| Formula | Symmetry | System | Method | Remark | Direction-averaged hole mass mh (harmonic mean) [m0] | experiment |
|---|---|---|---|---|---|---|
| Al3SbAs2 | I-4m2, #119 | - | r²SCAN+D3(BJ) | - | 0.243 | - |
| zinc-blende CdTe | F-43m | - | PBE+D3 | - | 0.154 | hole mass = 0.72 mₑ (of the heavy hole) |
| Ga2AlP2As | Cm, #8 | - | rSCAN | - | 0.259 | - |
| half-Heusler HfPtGe | - | uniaxial strain ∥ [001]: +0.8% | AM05 | - | 0.321 | - |
| cubic Rb2Se | - | ε_biax = +2.4% in the (001) plane, all other strains zero | GLLB-SC | doubtful | 3.521 | - |
| monoclinic ZrO2 | P21/c | at 6 GPa | TASK | - | 1.711 | - |
| BaCu2Se2 | I4/mmm | -0.5% biaxial strain in the (001) plane | r²SCAN+SOC | - | 0.347 | - |
| FeAs2 | Pnnm | - | r2SCAN | doubtful | 0.689 | - |